r2SCAN+rVV10 predicts that NbPtSe₄ (space group #10) has a formation energy of -0.57 eV/atom. GGA-PBEsol predicts that MgO₄Zn₃ (space group #156) (-3% uniaxial strain along [0001]) has a theoretical smallest direct gap of 1.122 eV. Experimentally, MgO4Zn3 (alloy, P63mc) has a band gap of 3.83 eV (film, optical absorption).